Computed values

Cd2ZnS2Se (Imm2, orthorhombic) by HSE06@PBE → calculated smallest direct gap 1.753 eV
3R-indium(II) selenide, 2D slab, 1L nanosheet by HSE06@PBE → electron affinity 4.09 eV [experimental value: InSe (layered, R3m): electron affinity 4.45 eV (few layers)]